With PET-OMat-S (machine-learned potential), we obtain for γ-CuBr a bulk modulus of 45 GPa. In experiments on it, the bulk modulus is 38.7 GPa.

Calculations on KYHf2O6 (Amm2, No. 38) with PBEsol yield a volume of 13.6 Å³ per atom.

Calculations on Fe5Co (P-3m1) with PBE yield a net magnetic moment of 1.54 μB per atom.

With PBEsol, we obtain for Ti2GeSi3 (C222, No. 21) (+3.6% shear, axes [010] and [001]) a density of states within about 0.4 eV of the Fermi level of 0.362 states/eV per atom, an energy relative to the unstrained cell of 4.659 meV/atom and a shear stress of 2.854 GPa.

With PW91, we obtain for SnZrTi2O8 (Pmm2, No. 25) (P = 3 GPa) a calculated smallest direct gap of 2.313 eV.

Calculations on SnSiO4 (Pc, No. 7) (under biaxial strain of -1% in the (001) plane) with PBEsol yield a calculated band gap of 2.73 eV.

Calculations on PdNi3Ge2Si2 (Pm, No. 6) (under biaxial strain of -1.5% in the (001) plane) with PBEsol yield a density of states within about 0.2 eV of the Fermi level of 0.295 states/eV per atom, an energy relative to the unstrained cell of 5.471 meV/atom and a mean in-plane stress, positive in tension of -4.236 GPa.

Calculations on SrSnO3 (Imma, No. 74) with r²SCAN yield a volume of 13.3 Å³ per atom. When SrSnO3 (Pnma) is measured, the volume is 13.07 Å³/atom (diffraction).

Calculations on LiScZn4Ge4 (P4mm, No. 99) with SevenNet-0 (machine-learned potential) yield a volume of 18.3 Å³ per atom.

With LDA, we obtain for CuPt-ordered Ga2PAs (R3m, No. 160) a density of 4.909 g/cm³ and a mean distance to the nearest neighbour of 2.357 Å.

Calculations on Ba2NbZrO6 (P4/mmm, No. 123) with MACE-MPA-0 (machine-learned potential) yield a shear modulus (Hill average) of 76.99 GPa, a Young's modulus (Hill average) of 197.5 GPa, an elastic constant C11 of 284.8 GPa, an elastic constant C12 of 84.89 GPa, an elastic constant C13 of 86.01 GPa and an elastic constant C33 of 279.1 GPa.

With PBEsol, we obtain for InAl3O6 (R32, No. 155) (under biaxial strain of -2% in the (0001) plane) a strain normal to the (0001) plane of 1.276 %.

Calculations on Pb3SnS4 (Cmmm, No. 65) with PET-OMat-S (machine-learned potential) yield a shear modulus (Hill average) of 26.60 GPa, a Young's modulus (Hill average) of 68.35 GPa, a Poisson's ratio (Hill average) of 0.285, a longitudinal speed of sound in a polycrystal of 3.606 km/s, a transverse speed of sound in a polycrystal of 1.979 km/s and an elastic Debye temperature of 220.2 K.

Calculations on Mn3NiSn2O8 (Imma, No. 74) with PBE+U yield a formation energy of -1.88 eV per atom.

With PBEsol, we obtain for CrMoN2 (Pmm2, No. 25) a formation energy of -0.61 eV per atom.

With PBEsol, we obtain for TiO2 (Pnma, No. 62) (under biaxial strain of -4.5% in the (001) plane) a longest distance from Ti to its first shell of neighbours of 2.031 Å.